First-principles data

## CdSnAsP [I2₁2₁2₁], (103) surface plane
r²SCAN results
specific surface energy: 0.66 J m-2

## Ca₄MnO₅ [I4/m]
r2SCAN+U results
crystal density: 3.72 g/cm^3
formation energy ΔEcp relative to the most competing phases: 16 meV atom⁻¹

## RbSm2CuSe4 [Cmcm]
HSE06 results
mean atomic volume: 27.6 Å³ per atom
experimental value: volume 27.01 Å³/atom (diffraction)

## rosiaite-type MnSb₂O₆
r²SCAN results
largest local moment: 4.32 Bohr magnetons
saturation magnetic polarisation Js: 0.00 T
lowest energy among non-FM spin configurations, referenced to FM: -7 meV per magnetic atom
experimental value: saturation moment per atom 0.5444 μB (powder, in a saturating field, 2.4 K, pulsed-field magnetisation up to 25 T); MnSb2O6 (P321): ordered moment 4.12 μB (for Mn, 6 K, neutron powder diffraction)